At the r2SCAN level, HfZr$_{4}$C$_{4}$ (space group P$\bar{1}$) shows a ΔE$_{f}$ of -0.97 eV/atom.

At the r2SCAN level, MgMn$_{3}$Ni$_{4}$ (space group P4/mmm) shows a volume per atom of 12.7 A^3/atom.

According to r2SCAN, Zr$_{9}$C (space group R3m) has a volume per atom of 21.7 A^3/atom.

At the r2SCAN+rVV10 level, Cu$_{2}$CSe$_{3}$ (space group C2) shows a density of 5.33 g/cc, an energy relative to the most stable decomposition products of 100 meV per atom, a cohesive energy per atom of 4.05 eV/atom and a N(E$_{F}$) of 0.40 per eV per atom.

At the HSE06 level, Cu$_{3}$Mn$_{4}$VTe$_{8}$ (space group P$\bar{4}$2m) shows a calculated bandgap of 0.65 eV.

At the r2SCAN+rVV10 level, BiAl2Se5 (space group C2/c) shows a net magnetic moment μ of 0.00 μB/atom.

According to OFR2, Mn$_{2}$Au (space group I4/mmm) has a maximum on-site magnetic moment of 3.58 μ_B, a magnetisation μ$_{0M}$ of 0.00 T, a Fermi-level spin polarization magnitude of 0.00 % and an E(lowest non-FM order) − E(FM) of -385 meV per magnetic atom. As measured, it has an ordered moment of 4 μB (for Mn, roughly, by neutron diffraction, on a powder).

According to r2SCAN+rVV10, BiPtAlSe₄ (space group P2₁/m) has a volume per atom of 26.9 A^3/atom.

According to r2SCAN, Co2Ni3In (space group Cm) has a density of 9.03 g/cc, an energy relative to the most stable decomposition products of 44 meV per atom, a cohesive energy per atom of 4.35 eV/atom and a N(E$_{F}$) of 0.54 per eV per atom.

At the r2SCAN level, the Cu$_{2}$MgZrS$_{4}$(110) surface (space group I$\bar{4}$) shows a surface energy σ of 0.64 J/m².

At the r2SCAN level, the HfFeP(112) surface (space group Pnma) shows a surface energy σ of 1.82 J/m².

According to r2SCAN, CoPd$_{5}$Te$_{4}$ (space group I222) has a modulus of elasticity in shear of 30 GPa and an elastic modulus (E) of 82 GPa.

According to r2SCAN+rVV10, Sb$_{2}$Si$_{3}$S$_{6}$ (space group P$\bar{1}$) has a density of 3.08 g/cc, an energy relative to the most stable decomposition products of 22 meV per atom and a cohesive energy per atom of 4.09 eV/atom.

At the r2SCAN level, Na$_{3}$TbHfO$_{5}$ (space group C2/m) shows a ΔE$_{f}$ of -2.90 eV/atom.

According to r2SCAN+rVV10, LaSi$_{3}$As$_{5}$ (space group P1) has a ΔE$_{f}$ of -0.38 eV/atom.

According to r2SCAN, Ca$_{9}$La$_{3}$Ni$_{3}$Ti$_{5}$TaN$_{18}$ (space group Fmm2) has a modulus of elasticity in shear of 46 GPa and an elastic modulus (E) of 123 GPa.

At the r2SCAN+rVV10 level, Ti2SnO5 (space group C2/m) shows a net magnetic moment μ of 0.00 μB/atom.

According to r2SCAN, La$_{3}$Si$_{3}$Sb (space group P4/mmm) has a ΔE$_{f}$ of -0.73 eV/atom.

At the r2SCAN level, BaC$_{3}$P$_{3}$O$_{9}$NH$_{10}$ (space group P$\bar{1}$) shows a net magnetic moment μ of 0.00 μB/atom.

According to r2SCAN, ScMn$_{3}$Si (space group P4/nmm) has a density of 5.03 g/cc, an energy relative to the most stable decomposition products of 44 meV per atom, a cohesive energy per atom of 4.04 eV/atom and a N(E$_{F}$) of 0.60 per eV per atom.

According to LDA against the same structure relaxed again, BeAl2O4 (space group Fd-3m) (compare: structure) has a LDA energy relative to the lower-energy structure reported for its trial of 53 meV per atom.

According to r2SCAN, CaAgTe$_{2}$ (space group P6$_{3}$/mmc) has a net magnetic moment μ of 0.00 μB/atom.

According to r2SCAN+rVV10, SiSb4 (space group R-3m) has a net magnetic moment μ of 0.00 μB/atom.

According to HSE06, MnAl4O8 (space group P21/c) has a volume per atom of 8.6 A^3/atom.